HSE06 gives the point defect C(N) in Sc3NO3 (P21/m) (1 in 4) a calculated maximum gap around the Fermi energy of 1.212 eV, a calculated E_LUMO − E_HOMO of 1.212 eV, a total magnetic moment per cell of 1 Bohr magnetons and a largest on-site spin moment of 0.517 Bohr magnetons.
rev-vdW-DF2 predicts that the (110) surface of Pb5S3Se2 (I4/mmm) (9.0 Å film) has a calculated energy gap of 0.9 eV.
r2SCAN predicts that the (11-20) surface of RuCo2Ni2Al5 (Cm) (8.1 Å film) has a net magnetic moment μ of 0.2 μB/atom.
SevenNet-0 (machine-learned potential) gives Li4Mg2Sn2SeS7 (P1) a V/N of 23 A^3/atom.
PBEsol predicts that the point defect Ta(Sc) in ScPt2Si2 (P4/nmm) (1 in 8) has a substitutional energy of 2.1 eV.
SG4 predicts that the (001) surface of PdNiSn (P21/m) (12.4 Å film) (remark: doubtful: it includes the strain energy of another functional's geometry) has a specific surface energy of 1.0 J/m2.
PBEsol gives the (101) surface of Ca3Ag2Zn (P4/mmm) (10.3 Å film) a DOS within ~0.2 eV of E_F of 0.717 states/eV per atom.
HSE06 predicts that Mo2RuAl5 (P4/mmm) has a DOS within ~0.4 eV of E_F of 0.470 states/eV per atom.
When undoped Sr2SnO4 (Cmce) is measured, the optical gap is 4.6 eV (roughly, at an unstated temperature, by optical absorption). HSE06 gives a vanadium-for-Sr substitution in Sr2SnO4 (Cmce) (25% V) a calculated maximum gap around the Fermi energy of 2.711 eV, a calculated E_LUMO − E_HOMO of 2.711 eV, a total magnetic moment per cell of 1 Bohr magnetons and a largest on-site spin moment of 0.775 Bohr magnetons.
PBEsol gives LaAu2AgAl2 (P-3m1) a bulk elastic modulus of 100 GPa.
HSE12s gives the (010) surface of Nb3Pd (Cmmm) (8.7 Å film) (remark: doubtful: it includes the strain energy of another functional's geometry) a specific surface energy of 2.3 J/m2.
LDA+SOC gives the (101) surface of Co4PdAl5 (P4/mmm) (5.5 Å film) (remark: doubtful: it includes the strain energy of another functional's geometry) a specific surface energy of 3.0 J/m2.
rev-vdW-DF2 gives NiF5 (C2/c) a mean Ni–neighbor distance (6 nearest neighbors) of 1.798 Å.
GAM gives Pb3ZnSSe3 (Amm2) (remark: doubtful: it relaxed to a cell whose proportions differ from the given one's by over 8%) a direction-averaged hole mass m_h (harmonic mean) of 0.492 m_e.
PBEsol predicts that NaLi3H12Si8O24 (P1) (remark: doubtful: the cell isn't fully relaxed) has a ΔE_f of -2.1 eV per atom.
HSE06 gives C14 TiCr2 (P63/mmc) a calculated energy gap of 0.0 eV.
PET-OMat-S (machine-learned potential) gives the point defect As(Ge) (site 6 of 9) in Ge9Si7 (P3m1) (1 in 27) a substitutional energy of 0.2 eV.
HSE06 predicts that the point defect Ga(Ge) (site 3 of 3) in SnGe6Si (I-4) (1 in 24) has a calculated maximum gap around the Fermi energy of 0.483 eV and a calculated E_LUMO − E_HOMO of 0.000 eV.
SevenNet-0 (machine-learned potential) predicts that CsPdTe (C2/m) has a bulk elastic modulus of 13 GPa.
PET-MAD-S 1.6 (machine-learned potential) gives Mg4Au3As (R-3m) a lowest zone-center optical phonon frequency (negative if imaginary) of 40.13 cm^-1.
PBEsol gives the neutral point defect Sc(Y) (site 1 of 3) in Y5Sc3Sb8 (R-3m) (32-atom cell, from the pure elements) an E_form of 0.4 eV.
r2SCAN predicts that S substituting for Se in CuAl2Se4 (I-42m) (1 in 20) has a lattice constant a of 5.285 Å, a c-axis length of 11.62 Å, an average distance from the impurity site to the 3 nearest atoms of 2.271 Å and a lattice volume change on a per-atom basis of -0.715 %.
HSE06 predicts that the (10-10) surface of Mn2Fe3Al4 (P-3m1) (7.1 Å film) has a DOS within ~0.2 eV of E_F of 0.330 states/eV per atom, a spin polarization near the Fermi level of 6.29 % and a largest on-site spin moment of 4.030 Bohr magnetons.
PBEsol predicts that the point defect Mg(Zn) in Ti2Ir2Co2ZnIn (P-4m2) (1 in 4) has a DOS within ~0.4 eV of E_F of 0.490 states/eV per atom, a spin polarization near the Fermi level of 35.14 %, a total magnetic moment per cell of 4.197 Bohr magnetons and a largest on-site spin moment of 0.634 Bohr magnetons.